When a sheet of SnHgSe2 is calculated with r²SCAN (remark: doubtful), the electron affinity (EA) is 4.21 eV.
When TlGa3AlN5 (R3m) is calculated with GGA-PBEsol, the heat of formation is -0.42 eV/atom.
Experiment gives unstrained AlOCl (Pmmn) a volume of 16.71 Å³/atom (diffraction). When AlOCl (Pmmn) (uniaxially strained by -1% along [100]) is calculated with PBE+D3, the V/N is 15.0 Å^3/atom.
We ran HSE on CdMgSSe (P3m1) (uniaxially strained by +0.5% along [1-100]) and found that its theoretical smallest direct gap is 2.158 eV.
When PtNi5 (P2/m) (uniaxially strained by +2.25% along [010]) is calculated with GGA-PBE, the largest Ni–ligand distance in the first coordination shell is 2.664 Å and the mean transverse strain ε_trans is -0.743 %.
We ran GGA-PBEsol on B2 TiNi and found that its near-Fermi-level density of states (DOS, window half-width ≈ 0.2 eV) is 1.365 states/eV per atom and its average band velocity magnitude at E_F is 3.464 10⁵ m/s.
We ran PET-OMAD-S (machine-learned potential) on Ga6P5As (P3m1) and found that its V/N is 20.5 Å^3/atom.
When InGaAl2O6 (R3) is calculated with mBJ, the theoretical E_g is 4.78 eV.
We ran MACE-MPA-0 (machine-learned potential) on Pb2BiNbO6 (Pmm2) and found that its V/N is 18.0 Å^3/atom.
When InBN2 (P-4m2) is calculated with GGA-PBE, the theoretical E_g is 0.68 eV.
When Co3Ni3Cd2N2 (P4mm) is calculated with r²SCAN, the theoretical E_g is 0.00 eV.
We ran LAK on a sheet of LiBr (in-plane strain: +3.2%, biaxial) and found that its VBM depth below vacuum is 7.55 eV.